Simulation summary

Pb₃Ge₂Sn [Imm2, No. 44] by LDA -> average volume per atom 31.1 Å3/atom
ordered InP₀.₅Sb₀.₅ [C2/m, No. 12] by PET-OMat-S (machine-learned potential) -> lowest q = 0 optical phonon frequency ν_opt (minus sign if imaginary) 60.44 1/cm
Y₂BaO₄ [Fd3̄m, No. 227] by vdW-DF-cx -> average electron effective mass 0.43 m_0
ordered Y₃Sn₀.₅Ge₀.₅C [Fm3̄m, No. 225] by MACE-MPA-0 (machine-learned potential) -> average volume per atom 23.0 Å3/atom
Au₃SrBa₂O₆ [C2/m, No. 12] by SevenNet-0 (machine-learned potential) -> average volume per atom 22.9 Å3/atom
CsNbCl6 [R-3], at 2 GPa by HSE06 (remark: doubtful: two programs disagree under PBEsol) -> average volume per atom 27.4 Å3/atom
ordered HgS₀.₂₅Se₀.₂₅Te₀.₅ [R3m, No. 160], at the lattice parameters of Cd₄SSeTe₂ by r²SCAN -> average nearest-neighbour interatomic distance 2.679 angstrom, average Hg-site bond length (4 nearest neighbors) 2.725 angstrom
SnHfSe₃S [Cm, No. 8] by PBEsol0 -> calculated bandgap energy 1.85 eV
SnIrV [F4̄3m, No. 216] by PBEsol (remark: without LO-TO splitting) -> highest-frequency Γ mode without LO–TO splitting 205 1/cm
Al₂SSe₂ [Cc, No. 9], (010) plane strained biaxially by +2% by PBEsol -> average volume per atom 24.3 Å3/atom
Al₄PdSi [I4₁/amd, No. 141] by LAK -> near-Fermi-level density of states (DOS, window half-width ≈ 0.4 eV) 0.243 states/eV per atom
ZrTiSn [P4/nmm] by HSE06 -> calculated bandgap energy 0.00 eV
ordered La₃N₂Se₀.₅S₀.₅ [C2/m, No. 12] by vdW-DF3-opt1 -> ΔHf -1.78 eV atom⁻¹
lithium niobate-type TiMgO₃, (101̄0) plane strained biaxially by +1% by PBEsol -> average volume per atom 10.3 Å3/atom; vs experiment: unstrained TiMgO3 (R-3): volume 10.25 Å³/atom (diffraction)
kagome FeGe by r²SCAN -> average volume per atom 14.8 Å3/atom; vs experiment: FeGe (P213): volume 12.89 Å³/atom (diffraction)
Sr4Sc4In3Ga [I4mm], -1% uniaxial strain along [110] by r²SCAN -> near-Fermi-level density of states (DOS, window half-width ≈ 0.4 eV) 0.586 states/eV per atom, strain energy Es 0.626 meV atom⁻¹, axial stress under uniaxial loading (tensile positive) -0.614 GPa